Simulation summary

Sb2Se3, sheet; PBE+D3(BJ); ionization energy: 5.56 eV
S1 Se3 Sn1 Zr1, two-dimensional (2D) nanosheet; GGA-PBE (remark: doubtful: the gap is so narrow that the bands may be crossed or inverted); computed band gap: 0.02 eV
Ba1 Pb3 [No. 166], uniaxially strained by -1% along [0001]; DFT-LDA; DOS near E$_{F}$ (about ±0.4 eV): 0.475 states/eV per atom; strain energy E$_{s}$: 0.716 meV/atom; σ$_{uniaxial}$ (tensile > 0): -0.686 GPa
O8 Ta1 Ti1 V2 [No. 8], -3% biaxial strain in (001), no Poisson relaxation; GGA-PBEsol; ⟨d$_{NN}$⟩: 1.830 Å; smallest first-neighbour distance of oxygen: 1.719 Å; longest O–neighbour distance in the first coordination sphere: 2.196 Å
ordered HgS$_{0.5}$Te$_{0.5}$ [No. 156]; r2SCANh (remark: doubtful: the k-mesh, or the interpolation on it, may be too coarse); computed band gap: 0.27 eV
ilmenite-type CaSnO$_{3}$; GGA-PBEsol; computed band gap: 3.08 eV [experiment: band gap = 4.4 eV (powder, optical absorption)]
Ni3Si [Pm-3m]; revTPSS; atomic volume: 10.3 Å^3/atom
Cu3AsS4 [Pmn21], +0.8% biaxial strain in the (001) plane; r²SCAN; atomic volume: 18.3 Å^3/atom [experiment: unstrained Cu3AsS4 (Pmn21): volume = 18.37 Å³/atom (diffraction)]
Zn2SeTe [P3m1]; r2SCAN+rVV10; Θ$_{D}$ (elastic): 247.2 K
Pd1 Pt1 Si2 [No. 9], biaxial ε$_{∥}$ = +1%, (010) plane; GGA-PBE; computed band gap: 0.00 eV
SiGe3 [P3m1], -0.75% biaxial strain in the (0001) plane; Tersoff (force field); atomic volume: 21.7 Å^3/atom
ordered ZnS$_{0.5}$Se$_{0.5}$ [No. 156], +2.4% biaxial strain in (0001), no Poisson relaxation; AM05; computed band gap: 1.38 eV
Ta2O5 [Pmm2], +1% uniaxial strain along [001], other dimensions held; GGA-PBEsol; hole effective mass (harmonic mean over directions): 1.874 m_0; strain energy E$_{s}$: 1.486 meV/atom; σ$_{uniaxial}$ (tensile > 0): 4.228 GPa
YAlBN3 [P3m1]; HSE06@PBE; computed E$_{g}$ (direct): 3.031 eV
Hg2SSe [R-3m]; GGA-PBEsol; transverse sound velocity v$_{t}$ of the polycrystalline aggregate: 1.657 km s⁻¹; Θ$_{D}$ (elastic): 199.6 K
Fe9 Ni1 Pd2 [No. 123]; GGA-PBEsol; formation energy per atom: 0.08 eV atom⁻¹
In2Al3P2As3 [Imm2]; GGA-PBEsol; frequency of the lowest Γ-point optical mode (negative values denote imaginary frequencies): 50.15 cm⁻¹
CuSnO2 [Pm]; PBE+D3(BJ); crystallographic density D$_{x}$: 6.760 g/cm^3; ⟨d$_{NN}$⟩: 2.026 Å; length of lattice vector a: 4.544 Å; b: 3.294 Å; cell length c: 10.62 Å; conventional unit cell angle β: 96.92 deg
B2 ScCd, under an applied pressure of 1 GPa; r²SCAN; DOS near E$_{F}$ (about ±0.2 eV): 0.829 states/eV per atom; ⟨v$_{F}$⟩: 4.164 10⁵ m/s; arithmetic mean of the Voigt and Reuss shear moduli: 37.79 GPa; E$_{VRH}$: 97.63 GPa; single-crystal elastic constant C11: 99.66 GPa; single-crystal elastic constant C12: 67.35 GPa
ordered Cd$_{0.5}$Zn$_{0.5}$S [No. 115], biaxial ε$_{∥}$ = -0.5%, (110) plane; GGA-PBE (remark: without LO-TO splitting); highest Γ-point phonon frequency: 293 cm⁻¹
Nb2 O8 V1 W1 [No. 6]; PET-OMat-S (machine-learned potential) (remark: doubtful: it relaxed to a cell whose proportions differ from the given one's by over 8%); atomic volume: 12.0 Å^3/atom
zinc-blende GaN [F-43m], +2.4% uniaxial strain along [001]; r2SCAN+rVV10 (remark: without LO-TO splitting); highest Γ-point phonon frequency: 553 cm⁻¹ [experiment: unstrained GaN (F-43m): highest zone-centre phonon = 552 cm⁻¹]
Ni3Fe [I4/mmm], -1.2% biaxial strain in the (001) plane; GGA-PBEsol; net magnetic moment μ: 1.11 μB per atom [experiment: unstrained Ni3Fe (Cu3Au type, Pm-3m): saturation moment per atom = 1.2 μB (0 K, ordered state)]
As1 Ga3 P2 [No. 156]; GFN1-xTB (tight binding); atomic volume: 23.0 Å^3/atom